First-principles data

Ag3Cu3Al2 (No. 6) / PBE / mean bond length between the Al site and its 12 nearest neighbours 2.755 Å
SiO2 (P6222), -1.2% biaxial strain in the (10-10) plane / PBE / calculated minimum direct energy gap 5.767 eV; vs observed: unstrained SiO2 (P42/mnm): optical gap = 8.75 eV (single crystal, 290 K, optical absorption threshold)
CoRuCu (No. 107) / MACE-MPA-0 (machine-learned potential) / lowest Γ-point phonon frequency excluding acoustic modes (imaginary reported as negative) 131.3 cm⁻¹
KY2CuS4 (Cmcm), +1% biaxial strain in the (001) plane, other dimensions held / r2SCAN / calculated bandgap 1.2 eV
Cu3Se2Te (No. 156), +2% biaxial strain parallel to (0001) / PBEsol / average volume per atom 21 A^3/atom
HfZrSe4 (No. 115) / LDA (remark: without LO-TO splitting) / maximum zone-center phonon frequency (no LO-TO splitting) 235 cm⁻¹
WMoN2 (No. 194) / LDA / DOS near EF (about ±0.2 eV) 0.359 states/eV per atom / G_VRH 232.6 GPa / isotropic Young's modulus in the Voigt–Reuss–Hill (VRH) scheme 588.6 GPa / second-order elastic constant C11 683.4 GPa / second-order elastic constant C12 268.0 GPa / second-order elastic constant C13 253.5 GPa
HfTaMo2Si4 (No. 47) / TPSS / DOS near EF (about ±0.2 eV) 0.565 states/eV per atom